{"compound": "(001) InSn2 surface", "space_group": "No. 139", "system": "14.7 Å film", "method": "PBEsol", "surface energy per unit area [J/m^2]": 0.48}
{"compound": "Ca4NiO6", "space_group": "R-3c", "method": "r2SCAN", "formation enthalpy [eV atom⁻¹]": -2.64}
{"compound": "WCo2Ni", "space_group": "No. 119", "system": "neutral Ni-on-Co antisite (site 2 of 2), 36-atom cell, from the pure elements", "method": "PBEsol", "formation energy E_f [eV]": -0.12}
{"compound": "NpSeO5", "space_group": "No. 11", "method": "HSE06+D3(BJ)", "remark": "doubtful: the result may owe much to the strain of another method's geometry", "theoretical E_gap [eV]": 3.22}
{"compound": "(101) CaNi4Si2 surface", "space_group": "No. 140", "system": "10.1 Å film", "method": "PBEsol", "remark": "doubtful: the cells may differ in a second way, such as a distortion that only some of them made, so their differences needn't come from the stated change", "surface energy per unit area [J/m^2]": 1.84}
{"compound": "TiSn4S5Se5", "space_group": "No. 8", "system": "2D form, 1 layer", "method": "r2SCAN+D3(BJ)", "remark": "doubtful", "CBM depth below vacuum [eV]": 5.70}
{"compound": "La8SiGe5", "space_group": "I-4", "system": "neutral H interstitial, 28-atom cell", "method": "r2SCAN", "remark": "doubtful: the average over energy may be far from the value at the Fermi level itself, and can even change the other way", "DOS near EF (about ±0.4 eV) [states/eV per atom]": 0.522}
{"compound": "NiPtPd4Tl2", "space_group": "No. 65", "method": "SOGGA", "DOS near EF (about ±0.4 eV) [states/eV per atom]": 0.964, "spin polarization ratio near the Fermi energy [%]": -20.65, "maximum spin magnetic moment on a single atom [μ_B]": 0.463, "excess enthalpy over a mechanical mixture of P4/mmm PtPd2Tl and P4/mmm NiPd2Tl [meV atom⁻¹]": 3.443}
{"compound": "MgRh2Al", "space_group": "No. 123", "method": "PBEsol", "atomic volume [A^3/atom]": 13.8}
{"compound": "Ba2NiN2", "space_group": "No. 139", "method": "SevenNet-0 (machine-learned potential)", "atomic volume [A^3/atom]": 22.1}
{"compound": "Mo3S3Br", "space_group": "No. 148", "method": "r2SCAN", "unit cell dimension a [Å]": 9.611, "cell parameter along the c axis [Å]": 10.45, "observed": "a = 9.545, c = 10.357 Å (diffraction)"}
{"compound": "MnCr2GeS6", "space_group": "R3", "system": "Se substituting for S (site 2 of 2), 1 in 18", "method": "HSE06", "total magnetization of the cell [μ_B]": 27.91, "maximum spin magnetic moment on a single atom [μ_B]": 3.721}
{"compound": "NbW2S3Te3", "space_group": "No. 8", "system": "Se dopant on a S site (site 2 of 3), 1 in 9", "method": "optB88-vdW", "DOS near EF (about ±0.4 eV) [states/eV per atom]": 0.351}
{"compound": "(100) ordered Hf0.5Ti1.5P surface", "space_group": "No. 107", "system": "7.2 Å film", "method": "HSE06", "theoretical E_gap [eV]": 0.00}
{"compound": "(11-20) AuSn2Sb surface", "space_group": "No. 166", "system": "4.2 Å film", "method": "r2SCAN+SOC", "theoretical E_gap [eV]": 0.00}
{"compound": "Na3InCl6", "space_group": "No. 146", "system": "Mg dopant on a Na site (site 3 of 3), 1 in 9", "method": "MACE-MPA-0 (machine-learned potential)", "substitutional energy [eV]": 0.35}
{"compound": "(010) Al5NP3As surface", "space_group": "No. 44", "system": "5.7 Å film", "method": "r2SCAN", "remark": "doubtful: it includes the strain energy of another functional's geometry", "surface energy per unit area [J/m^2]": 1.07}
{"compound": "SrRu2P2", "space_group": "No. 139", "system": "neutral interstitial B atom, 25-atom cell", "method": "PBEsol", "DOS near EF (about ±0.4 eV) [states/eV per atom]": 0.351}
{"compound": "AuCuS4", "space_group": "P2/c", "method": "HSE06", "crystallographic density Dx [g cm⁻³]": 5.602, "mean nearest-neighbour distance [Å]": 2.151, "unit cell dimension a [Å]": 7.626, "b [Å]": 4.315, "cell parameter along the c axis [Å]": 8.354, "β angle of the conventional unit cell [deg]": 123.0}
{"compound": "VMnAl2", "system": "slab cut parallel to the (110) plane, about 12 Å thick, with In for the outermost Al", "method": "BEEF-vdW", "remark": "doubtful", "workfunction [eV]": 4.45}
{"compound": "(001) NiCu surface", "space_group": "No. 12", "system": "12.7 Å film", "method": "vdW-DF-cx", "magnetic moment per atom [μ_B/atom]": 0.12}
{"compound": "Ag2V3S6Te", "space_group": "No. 189", "method": "SevenNet-0 (machine-learned potential)", "atomic volume [A^3/atom]": 17.8, "observed": "volume 17.74 Å³/atom (293 K, diffraction)"}
{"compound": "(10-10) MgPb2S2Se surface", "space_group": "No. 164", "system": "14.0 Å film", "method": "HSE06", "mean nearest-neighbour distance [Å]": 2.704, "geometric slab thickness excluding atomic radii [Å]": 12.80, "shortest interatomic distance [Å]": 2.499}
{"compound": "Mo4Cr3", "space_group": "No. 191", "system": "neutral missing Mo atom (15-fold site), 28-atom cell", "method": "r2SCAN", "DOS near EF (about ±0.4 eV) [states/eV per atom]": 0.869}
{"compound": "(001) Nb4SnSe8 surface", "space_group": "No. 216", "system": "10.5 Å film", "method": "r2SCAN", "CBM depth below vacuum [eV]": 4.66}
{"compound": "Al4PAsSb2", "space_group": "R3m", "system": "neutral Sb vacancy (site 1 of 2), 32-atom cell, from the pure elements", "method": "SevenNet-0 (machine-learned potential)", "formation energy E_f [eV]": 2.05}
{"compound": "(100) Cs2AgBiCl6 surface", "space_group": "No. 87", "system": "11.3 Å film", "method": "PET-OMAD-S (machine-learned potential)", "surface energy per unit area [J/m^2]": 0.21}
{"compound": "BaNd2CoO5", "space_group": "No. 71", "method": "PBEsol+SOC", "magnetic moment per atom [μ_B/atom]": 0.87}
{"compound": "Mg2GeSe4", "space_group": "No. 121", "system": "neutral Se-on-Ge antisite, 35-atom cell", "method": "RS-DDH", "theoretical largest Eg near the Fermi energy [eV]": 2.053, "theoretical HOMO-LUMO energy gap ΔEHL [eV]": 2.053, "observed": "undoped Mg2GeSe4 (orthorhombic, Pnma): band gap 2.02 eV (single crystal)"}
{"compound": "Sc2SbSe", "space_group": "P-6m2", "system": "Bi substituting for Sb, 1 in 12", "method": "TASK", "DOS near EF (about ±0.4 eV) [states/eV per atom]": 0.418}
{"compound": "Sc3AgIn2", "space_group": "P4/mmm", "method": "r2SCAN+SOC", "formation enthalpy [eV atom⁻¹]": -0.47}
{"compound": "Cd2HfTiO6", "space_group": "No. 146", "method": "r2SCAN", "formation enthalpy [eV atom⁻¹]": -2.70}